First-principles data

MACE-MPA-0 (machine-learned potential) predicts that trigonal potassium germanium fluoride has a volume of 15.2 Å³/atom. Experiment gives it a volume of 14.13 Å³/atom (diffraction).
DFT (LDA) gives In2ScAl2N5 in No. 160 a formation energy of -1.08 eV/atom.
HSE06@PBE gives a 2D sheet of HfSSe a theoretical band gap of 1.53 eV.
MACE-MPA-0 (machine-learned potential) gives InB2N2P in No. 156 (remark: doubtful: it relaxed to a cell whose proportions differ from the given one's by over 8%) a bulk modulus of 184 GPa.
GW (G0W0 from PBE) gives Sr3O2Se in P-3m1 a theoretical band gap of 3.16 eV.
RPBE gives 6H-zinc monosulfide (initial symmetry P63mc, configuration 2) a theoretical band gap of 2.30 eV. Measurements on it find a band gap of 3.84 eV (6H).
DFT-PBEsol predicts that argutite (germanium(IV) oxide) ([100] axis strained uniaxially by +0.8%) has a volume of 9.5 Å³/atom. In experiments on unstrained GeO2 (P42/mnm), the volume is 9.23 Å³/atom (diffraction).
PET-OMat-S (machine-learned potential) gives Al3GaO6 in No. 146 (+2% equibiaxial strain in (0001)) an energy relative to the unstrained cell of 11.13 meV/atom and a mean in-plane stress, positive in tension of 9.550 GPa.
r2SCAN0 predicts that MgSnO2 in No. 11 has a theoretical smallest direct gap of 4.040 eV.
Stillinger-Weber (force field) predicts that CdZnTe2 in No. 115 has a bulk modulus of 48 GPa.
DFT-r2SCAN gives LiScS2 in No. 166 (-3% equibiaxial strain in (0001)) a lowest optical phonon at the zone centre (negative if imaginary) of 198.3 cm⁻¹.
DFT-PBEsol gives TiSiC2 in No. 156 a lowest optical phonon at the zone centre (negative if imaginary) of 92.09 cm⁻¹.